Simulation summary

The (11-20) surface of MgNiO2 (R-3m) (9.0 Å film) was studied in DFT (PBE), where its γ_surf equals 1.85 J m⁻².

The (11-20) surface of Si2CGe (P3m1) (5.2 Å film) was studied in DFT (PBE), where its vacuum work function equals 4.49 eV.

Al2Zr3Hf3N2 (Amm2) was studied in DFT (PBEsol), where its electronic density of states near the Fermi level (within about 0.4 eV) equals 0.541 states/eV per atom.

The (100) face of R-MnO2 (film 18.1 angstroms in thickness) was studied in PBE+U (remark: not the ground state), where its vacuum work function equals 7.14 eV. In experiments on MnO2 (β, P42/mnm), the work function is 5.38 eV (pyrolytic, n-type, high vacuum after heat treatment).

The (010) surface of CdZnO2 (Pmc21) (12.1 Å film) was studied in DFT (LDA), where its γ_surf equals 1.15 J m⁻².

Within DFT (PBE), the (010) surface of RhSi (P21/c) (6.9 Å film) is found to have a γ_surf of 1.68 J m⁻².

Within DFT (LDA), Mn-site Zn (Zn_Mn) in FeMn (Pm-3m) (with 6.25% zinc) is found to have a spin polarisation near the Fermi level of 46.69 %, a total spin moment ms of the cell of 42.1 μB and a largest atomic spin magnetic moment of 1.561 μB.

Al3Cu2 (P-3m1) was studied in PBE+D3(BJ) (remark: doubtful: it includes the strain energy of another functional's geometry), where its formation energy from the elements equals -0.13 eV atom⁻¹.

Within PW91, the (100) surface of Ti2CoNiSi2 (Pmn21) (5.5 Å film) is found to have a calculated electronic band gap of 0.00 eV.

Neutral Bi on the Pd site (Bi_Pd) in Bi2Pd3S2 (R-3m) (28-atom supercell, elemental reference states) was studied in PET-OMAD-S (machine-learned potential), where its formation enthalpy equals 1.80 eV.

InTe (P6_3/mmc) was studied in PET-OMat-S+D3(BJ) (machine-learned potential), where its volume per atom equals 35.4 Å^3/atom. Measurements on InTe (Fm-3m) find a volume of 29.22 Å³/atom (diffraction).

Within PBE+D3, a sheet of β-GaS (P63/mmc) (2 layers) is found to have a VBM depth below vacuum of 5.99 eV. Experimentally, GaS (P63/mmc) has an ionisation energy of 6.5 eV (ultraviolet photoemission in ultrahigh vacuum).